DFT results

When tetragonal HfSiSe4 [I41/amd] is calculated with r2SCAN, the lowest ω_opt(Γ) (< 0 if imaginary) is -37.86 1/cm, the ε_∞ (isotropic average) is 9.614 and the directionally averaged long-wavelength refractive index is 3.101.

We ran PBEsol on LiIrSe2 [R-3m] (+1.5% biaxial strain in the (11-20) plane) (remark: doubtful) and found that its static k value is 68.7.

We ran LDA on orthorhombic BaSeS [Cmcm] and found that its electron effective mass is 0.66 mₑ.

We ran LDA on tetragonal Ca4AsSbO [I4mm] (+0.8% (100) biaxial strain) and found that its ΔE vs. the undeformed cell is 1.149 meV per atom and its average in-plane stress (σ_xx + σ_yy)/2 (tensile > 0) is 0.983 GPa.

When bismuthinite (Bi2S3) [Pnma] is calculated with PET-OMAD-S+D3(BJ) (machine-learned potential), the volume is 22.9 A^3/atom. In experiments on it, the volume is 25.35 Å³/atom (diffraction).

When monoclinic Pb3CdSe4 (lead cadmium selenide) [C2/m] (-0.75% (010) biaxial strain) is calculated with HSE12, the calculated minimum direct energy gap is 1.500 eV.

When β-GaSe (-0.75% axial strain in the [1-100] direction) is calculated with rVV10 (remark: without LO-TO splitting), the ω_max(Γ) is 289 1/cm. Measurements on unstrained GaSe (hexagonal layered (beta), P63/mmc) find a highest zone-centre phonon of 306.4 cm⁻¹ (single crystal, Raman scattering).

When trigonal Cs2Y2S3Te [P3m1] is calculated with MACE-MPA-0 (machine-learned potential), the incompressibility is 36 GPa.

We ran PBEsol+D3(BJ) on Be2SSe [P-4m2] (+1.6% uniaxial strain along [110]) and found that its volume is 15.2 A^3/atom.

We ran PBEsol on trigonal NaInSiF6 [P312] and found that its electron effective mass is 0.91 mₑ.

When Ga5AlN4P2 [P3m1] is calculated with BEEF-vdW, the density of states within about 0.4 eV of the Fermi energy is 0.061 states/eV per atom.

When triclinic CuAgGa2S2Se2 [P1] is calculated with HLE17, the hole effective mass m_h* harmonically averaged over directions is 0.522 mₑ.

When monoclinic MgCdTe2 (magnesium cadmium telluride) [Cm] is calculated with PBEsol, the maximum zone-centre phonon frequency ω_max of the modelled cell is 257.0 1/cm.

When rhombohedral Ge5HfN8 [R-3m] is calculated with LDA, the formation energy per atom is -0.49 eV per atom.

We ran PBEsol on orthorhombic intermetallic Zr2ZnIn [Cmmm] and found that its formation energy per atom is -0.31 eV per atom.

When trigonal InAl2N3 (indium aluminum nitride) [P3m1] (-3% axial strain in the [0001] direction) is calculated with PBEsol, the volume is 11.8 A^3/atom.

When cubic intermetallic Nb6PtAl [Pm-3] is calculated with HSE06, the density of states within about 0.2 eV of the Fermi energy is 1.144 states/eV per atom.

We ran vdW-DF-cx on hexagonal YSH [P63/mmc] (remark: without LO-TO splitting) and found that its ω_max(Γ) is 1244 1/cm.

When tetragonal ScKF4 (scandium potassium fluoride) [P4/mmm] is calculated with SevenNet-0 (machine-learned potential), the C44 is 19.54 GPa, the Hill-averaged Poisson ratio is 0.287, the longitudinal wave speed c_L in a polycrystal is 6.068 km/s, the isotropic aggregate V_S is 3.318 km/s and the θ_D from the mean sound velocity is 457.9 K.

When HfNi2Ga [Fm-3m] is calculated with PET-OMAD-S (machine-learned potential), the incompressibility is 162 GPa.

When SrHfF6 [R-3m] is calculated with PET-MAD-S 1.6+D3(BJ) (machine-learned potential) (remark: without LO-TO splitting), the ω_max(Γ) is 625 1/cm.

When tetragonal intermetallic Sc3Zn2Sn [P4/mmm] is calculated with PBEsol, the incompressibility is 80 GPa.

When cubic Ca3MgO (calcium magnesium oxide) [Pm-3m] is calculated with HISS, the density of states within about 0.2 eV of the Fermi energy is 0.358 states/eV per atom.

We ran AM05 on MgScZr2 [P4mm] and found that its volume is 22.5 A^3/atom.

We ran HSE06+D3(BJ) on trigonal HfPtSSe3 [P3m1] and found that its formation energy per atom is -1.07 eV per atom.

When orthorhombic Ga2AlP2As [Imm2] (+2% (010) biaxial strain) is calculated with PBEsol, the ΔE vs. the undeformed cell is 8.460 meV per atom and the average in-plane stress (σ_xx + σ_yy)/2 (tensile > 0) is 3.257 GPa.

We ran PBEsol on In5GaAs2Sb4 [P3m1] (remark: without LO-TO splitting) and found that its ω_max(Γ) is 237 1/cm.

When RbIF [I4/mmm] (on the lattice of CsIF) is calculated with HSE06, the average distance from each atom to its closest neighbor is 2.704 Å and the ⟨d_NN⟩ (Rb site, 5-fold coordination) is 3.079 Å.

We ran r²SCAN+SOC on monoclinic Ca4LaYSe6 (calcium lanthanum yttrium selenide) [C2/m] (remark: doubtful: it includes the strain energy of another functional's geometry) and found that its formation energy per atom is -2.24 eV per atom.

We ran r2SCAN on orthorhombic intermetallic Ta4CuPtAl4 [Amm2] and found that its formation energy per atom is -0.38 eV per atom.

We ran r2SCAN on Nb5Mn [Cmmm] and found that its volume is 16.8 A^3/atom.

When LaYPtGe [Amm2] is calculated with PBEsol, the density of states within about 0.2 eV of the Fermi energy is 0.561 states/eV per atom, the Fermi velocity averaged over the Fermi surface is 2.998 10⁵ m/s, the G_VRH is 32.18 GPa, the VRH Young's modulus is 85.79 GPa, the isotropically averaged Drude plasma energy is 2.674 eV and the direction-averaged resistivity scaling figure of merit (ρ_0λ) is 29.61 10⁻¹⁶ Ω m².